DFT results

anatase HfO2 [I41/amd] was studied in r2SCAN, where its volume per atom equals 14.0 Å^3/atom. In experiments on HfO2 (P21/c), the volume is 11.53 Å³/atom (diffraction).
Within r2SCAN+rVV10, tetragonal Mg2SnSiAs4 [I-4, #82] is found to have an equilibrium crystal shape (ECS) elongation of 1, a Wulff shape flatness of 1.05, a percentage of total facet area from the dominant form in the equilibrium morphology of 35 %, a surface energy weighted by Wulff facet area fractions of 0.84 J/m^2, an E_form (5 nm NP) of -0.235 eV per atom and a Wulff shape sphericity Ψ of 0.94.
orthorhombic CsRbBa3IrTa3O13 [Cmcm, #63] was studied in r2SCAN+rVV10, where its shear modulus μ equals 64 GPa and its Young's modulus equals 164 GPa.
rhombohedral AlV3O6 [R-3, #148] was studied in r2SCAN, where its density equals 4.64 g/cm3, its formation energy with respect to competing phases equals 55 meV per atom and its cohesive energy of the solid equals 6.23 eV per atom.
a tetragonal KLi2VTe4(101) slab [I-42m, #121] was studied in r2SCAN+rVV10, where its surface energy per unit area equals 0.28 J/m^2.
Within r2SCAN, MgTi4C2N3 [Immm] is found to have a shear modulus μ of 204 GPa and a Young's modulus of 483 GPa.
Within HSE06, orthorhombic BaAgScTe3 [Cmcm, #63] is found to have a calculated electronic band gap of 1.05 eV.
Within r2SCAN, an orthorhombic Sm3BCN4(100) slab [Imm2, #44] is found to have a vacuum work function of 3.46 eV.
Within r2SCAN+rVV10, Cd3Se2S [Cc] is found to have a density of 5.36 g/cm3, a formation energy with respect to competing phases of 3 meV per atom and a cohesive energy of the solid of 2.82 eV per atom.
Within RPBE, monoclinic In5Te [Cm, #8] is found to have an adsorption energy of atomic oxygen at the GGA-RPBE level of 0.37 eV, a ΔE_CO* (RPBE) of -0.03 eV and an O adsorption energy minus CO adsorption energy (RPBE) of 0.39 eV.
Within HSE06, trigonal In2Al2TeS5 [P31, #144] is found to have a magnetization M of 0.00 μB per atom.
Within r2SCANh, Ag31SbO16N16S8 [P1] is found to have a magnetization M of 0.00 μB per atom.
triclinic Ca3Zn3Al10Te20 [P1, #1] was studied in HSE06, where its calculated electronic band gap equals 2.30 eV.
Within r2SCAN, CaLaCu3Si [Cmmm] is found to have a magnetization M of 0.00 μB per atom.
triclinic GeAs2O7 [P-1, #2] was studied in r2SCAN+rVV10, where its volume per atom equals 12.8 Å^3/atom.
Within r2SCAN, an orthorhombic Zr15N16(001) slab [Pmma, #51] is found to have a non-dissociative CH4 adsorption energy with the r2SCAN functional of -0.18 eV.
Within r2SCAN+rVV10, hexagonal Ba2Ir3Ge3 [P63/mcm, #193] is found to have a volume per atom of 25.9 Å^3/atom.
monoclinic Ni(HCO2)2·2H2O [P21/c, #14] was studied in r2SCAN+U, where its formation enthalpy equals -1.09 eV per atom.
Within r2SCAN, monoclinic AgMg2InS4 [Cm, #8] is found to have a magnetization M of 0.00 μB per atom.
orthorhombic Ti15TeO32 [Fmm2, #42] was studied in r2SCANh, where its calculated electronic band gap equals 1.79 eV.
Ba2P7Br [P21/m] was studied in r2SCAN, where its formation enthalpy equals -0.94 eV per atom.
tetragonal Re5RuAl7 [P4/nmm, #129] was studied in PBEsol, where its resistivity scaling figure of merit ρ0 × λ equals 88.6 10⁻¹⁶ Ω m², its ρ × λ (best axis) equals 60.5 10⁻¹⁶ Ω m² and its spin polarization of the current (negative for minority spin) equals 0.00 %.
orthorhombic Rh2TlAs2 [Amm2, #38] was studied in r2SCAN, where its volume per atom equals 22.7 Å^3/atom.
Within r2SCAN, tetragonal FeGaBSe4 [I-4, #82] is found to have a volume per atom of 22.1 Å^3/atom.
Within the study of adsorption in HSE06+D4 (starting from r2SCAN's structures), a B1 CaO(100) slab is found to have a F adsorption energy (HSE06+D4) of 1.12 eV.
monoclinic RhSnBr5 [P21, #4] was studied in r2SCAN, where its bulk modulus equals 7 GPa.
Within r2SCAN, ψ-Au3In2 is found to have a magnetization M of 0.00 μB per atom.
tetragonal LaPdGe [I41md, #109] was studied in r2SCAN, where its formation enthalpy equals -1.01 eV per atom.
monoclinic Zr7N10 [C2/m, #12] was studied in r2SCAN (remark: the magnetic order is undecided), where its largest atom-resolved magnetic moment equals 0.69 μB, its μ_0M_s equals 0.00 T, its absolute spin polarisation at the Fermi level equals 0.00 % and its energy gain of the FM state over the most stable alternative spin configuration equals 0.0 meV per magnetic atom.
Within r2SCAN, a monoclinic Na2BeSiSe4(101) slab [C2/c, #15] is found to have a surface energy per unit area of 0.18 J/m^2.
Within r2SCAN+U, CuNbWO6 [R3] is found to have a shear modulus μ of 39 GPa and a Young's modulus of 107 GPa.
Within PBEsol, tetragonal Al47PbSi16 [I4/mmm, #139] is found to have a shear modulus μ of 23 GPa and a Young's modulus of 63 GPa.